According to r2SCAN+rVV10, LaZn3Ge (space group Cmcm, no. 63) has a density of 7.15 g/cm³, an energy above competing phases of -5 meV/atom, a cohesive energy of 3.21 eV/atom and a states at Fermi level of 0.30 per eV per atom.

According to G0W0@r2SCAN, 4H-SnSe2 (space group P63mc) has a computed band gap by G0W0 of 0.90 eV. As measured, SnSe2 (1T layered hexagonal (trigonal), P-3m1) has a band gap of 1.0 eV (optical absorption).

At the r²SCAN level, Y3GaO6 (space group Cmc21) shows a binding energy of a hydrogen-like donor of 50.8 meV, an orbital radius of a hydrogen-like donor of 10.5 Å and a static permittivity that screens a point charge of 13.5.

At the HSE level, CdSnSbP (space group Cc, no. 9) shows a computed least direct gap of 0.58 eV and a computed band gap with spin-orbit coupling of 0.50 eV.

According to r²SCAN, YZrMn4Ge4 (space group P4/mmm, no. 123) has an elongation of the equilibrium shape of 1, a flatness of the equilibrium shape of 1.31, a mean surface energy of the equilibrium shape of 1.04 J/m² and a formation energy of a 5 nm particle of -0.333 eV per atom.

According to r2SCAN+U, CaFeO(AsO4) (space group C2/c, no. 15) has a largest atomic moment of 3.83 μB, a magnetisation of 0.00 T and a lead of parallel spins over the best other order of -140 meV per magnetic atom.

At the r2SCAN0 level, Ba7HgAl16O32 (space group P1) shows a net moment of 0.00 μB per atom.

According to r²SCAN, Hf6CN (space group P-31c) has a surface energy of the lowest termination of the easiest face of 2.00 J/m² and a work function of the lowest termination of the easiest face of 3.97 eV.